Computed values

compound, space group, case, theory, remark, result, experiment
Pb2ZrTiO6, Pmm2, -, LDA, doubtful, reciprocal of the direction-averaged inverse hole effective mass 0.513 m0, -
B2 VRu, -, -, r²SCAN, -, bulk modulus 274 GPa, -
CaCdBr4, C2/m, using the CaCdCl4 cell parameters, PBE+D3(BJ), -, average distance from each atom to its closest neighbor 2.753 angstrom; mean distance between the bromine site and the 3 closest atoms 2.776 angstrom, -
AlB2P2As, Imm2, -, PET-OMAD-S (machine-learned potential), -, volume per atom 15 Å³ per atom, -
SbSe2F, P42/mmc, -, SevenNet-0 (machine-learned potential), -, formation energy -0.3 eV per atom, -
CdGeN2, P3m1, -, SevenNet-l3i5 (machine-learned potential), -, formation energy 0.3 eV per atom, -
SrPbTi2O6, Imm2, -, SevenNet-0 (machine-learned potential), -, volume per atom 13 Å³ per atom, -
Nb3AsP2, Cm, -, PBE, -, minimum first-shell coordination distance d_min of P 2.520 angstrom; longest P bond length in the first coordination shell 2.568 angstrom, -
thenardite (anhydrous sodium sulfate), Fddd, -, SevenNet-l3i5 (machine-learned potential), -, volume per atom 13 Å³ per atom, volume 12.67 Å³/atom (diffraction)
wurtzite gallium(III) arsenide, P63mc, -, LDA, -, formation energy -0.3 eV per atom, GaAs (F-43m): formation enthalpy -17 kcal/mol (298 K)
ordered Ta0.2Nb0.8N, Cm, (001)-plane biaxial strain: -3%, r²SCAN, -, longest Nb bond length in the first coordination shell 2.278 angstrom; strain component in the direction normal to (001) 1.933 %, -
InAl2P3, Cm, -, PBE, -, reciprocal of the direction-averaged inverse hole effective mass 0.374 m0, -
Ru8N5, P4/mmm, -, PBE, -, density of states within about 0.4 eV of the Fermi energy 1.167 states/eV per atom, -
Rb2NaMnF6, I4/mmm, -, PBE+U, -, magnetic moment 0.4 μ_B/atom, -
Cr3Si, Pm-3n, -, PBEsol, -, density of states within about 0.2 eV of the Fermi energy 0.690 states/eV per atom, -
ordered Mg0.5Cd0.5Se, R3m, (10-10)-plane biaxial strain: -1%, PBE, without LO-TO splitting, maximum zone-center phonon frequency (no LO-TO splitting) 273 cm⁻¹, -